Task: estimate the HISS result for the point defect Ru<sub>Sc</sub> (site 2 of 2) in Sc<sub>2</sub>S<sub>3</sub> (scandium(III) sulfide) (Fddd, orthorhombic) (sublattice concentration 1/16).
Answer: calculated gap between filled and empty levels 2.167 eV, net spin moment of the cell 1 μB and largest spin moment on one atom 0.852 μB

Task: estimate the r²SCAN result for the (100) facet of V<sub>2</sub>AgO<sub>6</sub> (vanadium silver oxide) (P-1, triclinic) (6.9 Å thick film) (remark: doubtful).
Answer: electron affinity 6.63 eV

Q: What does BEEF-vdW give for the Hf-Rh-Cu compound Hf<sub>4</sub>RhCu (P4/mmm, tetragonal) (remark: doubtful: it includes the strain energy of another functional's geometry)?
A: The energy of formation is -0.38 eV/atom.

Task: estimate the r2SCAN+SOC result for the (10-11) facet of SrO (strontium oxide) (P6<sub>3</sub>/mmc, hexagonal) (9.0 Å thick film).
Answer: ionization energy 4.57 eV

Q: What does HSE03 give for the point defect Lu<sub>Sc</sub> in LaScP (lanthanum scandium phosphide) (I4/mmm, tetragonal) (sublattice concentration 1/10)?
A: The density of states within about 0.4 eV of the Fermi level is 0.939 states/eV per atom.

Q: What does HSE give for the V-Pd-Au compound VPd<sub>2</sub>Au (R3m, rhombohedral)?
A: The calculated band gap is 0.00 eV.

Q: What does r²SCAN give for the point defect As<sub>Se</sub> in Zn<sub>3</sub>Se<sub>2</sub>Te (I-4m2, tetragonal) (sublattice concentration 1/10)?
A: The substitution energy is 2.02 eV.

Q: What does SCAN+rVV10 give for the (110) facet of Hf-Zr-Pd compound Hf<sub>3</sub>ZrPd<sub>2</sub> (P4mm, tetragonal) (4.6 Å thick film)?
A: The density of states within about 0.2 eV of the Fermi level is 1.040 states/eV per atom.

Q: What does r²SCAN give for the (001) surface of Cr2TeO6 (P42/mnm) (9.1 Å film)?
A: The net moment is 0.44 μB/atom.

Q: What does GGA-PBEsol give for RbCrSe<sub>2</sub> (rubidium chromium selenide) (R-3m, rhombohedral)?
A: The net moment is 0.75 μB/atom.

Q: What does HSE give for the point defect In<sub>Sr</sub> in SrCu<sub>2</sub>O<sub>2</sub> (strontium copper oxide) (I4<sub>1</sub>/amd, tetragonal) (sublattice concentration 1/6)?
A: The calculated widest gap near the Fermi level is 2.580 eV and the calculated gap between filled and empty levels is 0.000 eV.
In the lab, undoped SrCu2O2 (I41/amd) shows a band gap of 3.34 eV (polycrystal, spectroscopic ellipsometry).

Task: estimate the HSE result for Sn<sub>2</sub>Hg<sub>2</sub>AgCu<sub>3</sub>Te<sub>8</sub> (C2, monoclinic).
Answer: calculated band gap 0.36 eV

Task: estimate the HSE result for Al<sub>3</sub>BNP<sub>3</sub> (010) (Cm, monoclinic) (5.2 Å thick film).
Answer: surface energy 0.80 J/m2

Q: What does PET-OMat-S (machine-learned potential) give for the neutral point defect Ag<sub>La</sub> in CaLaAgSe<sub>3</sub> (calcium lanthanum silver selenide) (Cmcm, orthorhombic) (36-atom supercell, referenced to the pure elements) (remark: doubtful: the cell's symmetry or starting geometry may have kept it from a lower structure)?
A: The defect formation energy is 5.99 eV.

Q: What does r²SCAN give for In<sub>2</sub>Ba<sub>3</sub>O<sub>5</sub>Te (P4/mmm, tetragonal)?
A: The volume is 19.8 Å³/atom.

Q: What does r²SCAN give for the point defect Se<sub>I</sub> in a sheet of TlCaTeI (sublattice concentration 1/9) (remark: doubtful)?
A: The ionization energy is 6.19 eV.

Q: What does rVV10 give for a 2D slab of ScIBr (P2<sub>1</sub>/m, monoclinic) (3L)?
A: The work function is 3.51 eV.

Task: estimate the r²SCAN result for Hf3Ta4TiSi4 (Amm2).
Answer: density 11.71 g/cm³, mean distance to the nearest neighbour 2.616 Å, lattice constant a 5.119 Å, lattice constant b 8.853 Å, lattice constant c 8.882 Å and mean distance from Ti to its 15 nearest neighbours 3.056 Å

Q: What does SG4 give for the point defect Si<sub>C</sub> in TlTi<sub>2</sub>C MAX phase (sublattice concentration 1/8)?
A: The density of states within about 0.4 eV of the Fermi level is 0.419 states/eV per atom.

Task: estimate the HSE result for the neutral point defect Vac<sub>Pb</sub> in La<sub>3</sub>PbC (lanthanum lead carbide) (Pm-3m, cubic) (calculated in a cell of 40 atoms).
Answer: density of states within about 0.4 eV of the Fermi level 0.547 states/eV per atom

Task: estimate the HISS result for the (100) facet of Co-Pt-Ni compound CoPt<sub>4</sub>Ni<sub>4</sub> (I4/mmm, tetragonal) (7.9 Å thick film).
Answer: work function 4.36 eV

Q: What does LDA give for a 2D slab of PtS<sub>2</sub> (platinum disulfide) (R-3m, rhombohedral) (1L)?
A: The mean electron mass is 0.36 m_e.

Q: What does GGA-PBEsol give for Ce substituting for Th in K2SrThSe4 (P2/m) (1 in 4)?
A: The substitution energy is 0.59 eV.

Task: estimate the r²SCAN result for a neutral Cl interstitial in KTcCl3 (Cc) (40-atom cell).
Answer: net spin moment of the cell 1 μB and largest spin moment on one atom 0.609 μB

Q: What does LDA give for the point defect Se<sub>O</sub> (site 4 of 4) in MgNa<sub>2</sub>H<sub>4</sub>S<sub>2</sub>O<sub>8</sub> (P-1, triclinic) (sublattice concentration 1/16)?
A: The calculated widest gap near the Fermi level is 3.505 eV and the calculated gap between filled and empty levels is 3.505 eV.

Task: estimate the GGA-PBEsol result for the (110) facet of Ti-Ni-Al compound TiNiAl<sub>2</sub> (P4/mmm, tetragonal) (10.0 Å thick film).
Answer: surface energy 1.94 J/m2

Task: estimate the HISS result for the (110) facet of Ru-Co-Cu-Al compound Ru<sub>2</sub>CoCuAl<sub>2</sub> (P4/mmm, tetragonal) (8.2 Å thick film).
Answer: work function 4.71 eV

Task: estimate the LDA result for a slab cut parallel to the (001) plane of RhSb (rhodium antimonide) (ca. 10 Å thick, outermost antimony exchanged for germanium) (remark: doubtful).
Answer: density of states within about 0.2 eV of the Fermi level 0.511 states/eV per atom

Task: estimate the GGA-PBEsol result for the Ni-Sn compound NiSn (P6/mmm, hexagonal).
Answer: volume 16.8 Å³/atom
Experiment gives NiSn (P63/mmc) a volume of 18.18 Å³/atom (diffraction).

Task: estimate the HSE result for GeSi<sub>8</sub>C (Cm, monoclinic).
Answer: calculated widest gap near the Fermi level 0.356 eV and calculated gap between filled and empty levels 0.356 eV

Task: estimate the r²SCAN result for LaAuIn3 (Fmm2).
Answer: elastic Debye temperature 212.1 K

Q: What does r²SCAN give for the point defect Pb<sub>Sn</sub> in La-Ni-Sn compound La<sub>3</sub>NiSn (P6<sub>3</sub>/mmc, hexagonal) (sublattice concentration 1/6) (remark: doubtful: the cells may differ in a second way, such as a distortion that only some of them made, so their differences needn't come from the stated change)?
A: The density of states within about 0.4 eV of the Fermi level is 0.978 states/eV per atom.